Cu2ZnSnS4 in I-42m, W substituting for Sn, 1 in 5 by PET-OMat-S (machine-learned potential) => ΔE_sub 1.30 eV
PtPd₃Te₈ in P3̄m1, substitutional In impurity at the Pd site (InPd) (site 2 of 2), 1 out of 9 by r²SCAN+rVV10 => DOS within ~0.4 eV of EF 0.412 states/eV per atom
Sr₂SbBr in R3̄m, neutral Sb monovacancy (VSb), 28-atom cell, chemical potentials of the pure elements by PBEsol (remark: doubtful) => energy of formation 3.06 eV
VSi₂ in P3₂12, substitutional Zn impurity at the Si site (Zn_Si), 1 out of 18 by BEEF-vdW => ΔE_sub 1.09 eV
In₂Sb₄Te₉ in Cm, free-standing 2D crystal, 2 monolayers by HSE06+D3 (remark: doubtful) => electron effective mass m* 0.38 m₀
TaW3 in Immm by rMS-RPBEl => computed band gap 0.00 eV
AuCuS₄ in P2/c by TASK => electron effective mass m* 0.31 m₀
RuSn₂ in I4/mcm by r²SCAN => lattice parameter a 6.381 Å, unit-cell parameter c 5.767 Å, ρ_calc 9.575 g/cm^3, average distance from each atom to its closest neighbor 2.789 Å, avg. distance from Sn to its 15 NNs 3.227 Å; vs expt.: a = 6.389, c = 5.693 Å (diffraction)
rhombohedral Ni₃C by r²SCAN-L => DOS within ~0.4 eV of EF 0.636 states/eV per atom
Ruddlesden-Popper Sr₃Fe₂O₇, substitutional N impurity at the O site (NO) (site 1 of 3), 1 out of 28 by r²SCAN+rVV10 => DOS within ~0.4 eV of EF 0.179 states/eV per atom, spin polarization near EF 14.78 %, M_tot per cell 30.36 μ_B, max. atomic spin moment ms 3.299 μ_B
Sc₂CoNiGa₁₀ in P4/mmm, neutral Sc antisite on the Ga site (ScGa) (next to 2 Co, 7 Ga and 2 Sc), 28 atoms/cell by PBEsol => DOS within ~0.4 eV of EF 0.362 states/eV per atom
NbW3Se8 in Imm2, Sb substituting for W (site 1 of 2), 1 in 6 by r²SCAN+rVV10 => DOS within ~0.4 eV of EF 0.207 states/eV per atom
Ta₂IrAl₃ in P6₃/mmc by PBEsol => DOS within ~0.4 eV of EF 0.518 states/eV per atom
Sc₅GeS₄, (110) thin film, around 12 Å thick, {210} surface in the parent cubic setting, substitutional Lu on the outermost Sc sites by HSEsol+SOC => DOS within ~0.2 eV of EF 0.375 states/eV per atom
ScZr2Au6 in C2/m by PET-MAD-S 1.6 (machine-learned potential) => frequency of the lowest Γ-point optical mode (negative values denote imaginary frequencies) 32.43 1/cm
IrRhNi₂Al₄ in R3̄m by r²SCAN+rVV10 => volume 12.6 Å³/atom
Cu2HfSe3 in P21/m by LDA (remark: doubtful) => hole eff. mass (directional harmonic avg.) 0.609 m₀
Sr₂LaAg₆(101̄0) slab in P6/mmm, t_film = 21.3 Å by PBEsol => surface energy γ 0.82 J/m²
In7P4As3 in Cm, neutral In vacancy (site 1 of 7), 42-atom cell, from the pure elements by r²SCAN (remark: doubtful) => energy of formation 4.45 eV
RuRh₄Al₅(1 1 0) slab in P4/mmm, t_film = 8.4 Å by HSE12 => vacuum work function 4.72 eV
Sn3GeO8 in Cm, neutral Sn vacancy (site 1 of 3), 36-atom cell by r²SCAN => average outward displacement of the defect's nearest neighbors 0.078 Å, maximum atomic displacement in the host lattice 0.205 Å
ZrCu₄Zn in F4̄3m by r²SCAN+rVV10 => DOS within ~0.4 eV of EF 0.325 states/eV per atom
LaZnGa₃ in I4mm, neutral La antisite on the Zn site (LaZn), 25 atoms/cell by HISS => DOS within ~0.4 eV of EF 0.240 states/eV per atom
L21 TmPd₂In, neutral Pd monovacancy (VPd), 32-atom cell, chemical potentials of the pure elements by PBEsol (remark: doubtful) => energy of formation 0.96 eV
YPdAl₅ in P4/mmm by mBEEF => DOS within ~0.4 eV of EF 0.294 states/eV per atom
InBiSe2 in R3m, (11-20) surface, 4.2 Å film by HLE17 => CBM depth below vacuum 3.83 eV
Mg₂Pb₃S₃Se₂(112̄0) slab in R3̄m, t_film = 4.0 Å by rSCAN (remark: doubtful: it includes the strain energy of another functional's geometry) => surface energy γ 0.22 J/m²
β-As₂Te₃ in R3̄m, substitutional Ta impurity at the As site (TaAs), 1 out of 14 by r²SCAN+D3(BJ) (remark: doubtful) => unit-cell parameter c 29.61 Å
Rb₄IrO₄ in I4/m by r²SCAN+D3(BJ)-ATM (remark: not the ground state) => computed band gap 0.92 eV
Be8Se7O in P3m1 by PBEsol => mean electronic dielectric constant ε∞ 6.199, onset of the high-absorption region (α ≥ 10/μm) 4.163 eV, reflectivity R(λ = 589 nm) 21.74 %, 589 nm refractive index 2.747, extinction coefficient κ (λ = 589 nm) 0.015, 193 nm refractive index 2.978
Rb₂TeCl₆ in I4/m by HSE06 => lattice parameter a 7.364 Å, unit-cell parameter c 10.63 Å, ρ_calc 2.945 g/cm^3, average distance from each atom to its closest neighbor 2.747 Å, closest atom–atom distance 2.535 Å; vs expt.: Rb2TeCl6 (Fm-3m): density 3.146 g/cm³
La2GeI2 in R-3m, Te substituting for I, 12.5% Te by rev-vdW-DF2 (remark: doubtful: the moment doesn't fit the electron count, so bands are partly filled on this k-mesh) => M_tot per cell 0.592 μ_B, max. atomic spin moment ms 0.094 μ_B